PBE run on monoclinic ordered Hf0.5Zr0.5O2 (space group P2_1/m) (remark: doubtful) finished: hole effective mass (harmonic mean over directions) = 1.633 m0
HSE06@PBE run on orthorhombic Mg2ZrO4 (space group Imma) finished: calculated direct gap Eg,dir = 5.907 eV
PET-OMat-S (machine-learned potential) run on CdS, sheet finished: mean in-plane stiffness (2D Young's modulus) = 59.03 N/m
PBE run on orthorhombic CaBiI (space group Fmmm), P = 2 GPa finished: V/N = 32.4 A^3/atom
r2SCAN run on monoclinic ordered Ta0.2Nb0.8N (space group C2/m), P = 10 GPa finished: longest Nb bond length in the first coordination shell = 2.370 angstrom, change in cell volume = -3.028 %
PBEsol run on tetragonal Rb4KNaAu2O2 (space group P4/mmm), -1.5% (001) biaxial strain finished: εzz (z normal to the (001) plane) = 0.592 %
PET-OMat-S (machine-learned potential) run on orthorhombic AsNbO4 (space group Cmmm) (remark: without LO-TO splitting) finished: highest phonon wavenumber at q = 0 (without LO–TO splitting) = 658 1/cm
r2SCAN run on orthorhombic calcium difluoride (space group Pmc2_1) (remark: doubtful: it includes the strain energy of another functional's geometry) finished: total energy relative to the CaF₂-type structure = 202.2 meV/atom
HSE06@PBE run on cubic lead difluoride (space group Fm-3m), -2.4% (001) biaxial strain finished: calculated band gap = 5.55 eV [measured: unstrained PbF2 (cubic, Fm-3m): band gap = 5.0 eV]
r2SCAN run on nickeline (NiAs) (space group P63/mmc) (remark: doubtful: it includes the strain energy of another functional's geometry) finished: formation energy per atom = -0.29 eV atom⁻¹ [measured: formation enthalpy = -73.291 kJ/mol (single crystal, 298.15 K)]
LDA run on cubic CrRh3 (space group Pm-3m) finished: average DOS within approximately ±0.2 eV of the Fermi level = 0.894 states/eV per atom, average band velocity magnitude at EF = 4.797 10⁵ m/s, electron spin polarization in an energy window around EF = 40.46 %, largest single-site spin moment (m_max) = 1.458 μ_B
PBE+D3(BJ) run on cubic lithium hydride (space group Fm-3m) finished: V/N = 7.4 A^3/atom [measured: volume = 8.45 Å³/atom (diffraction)]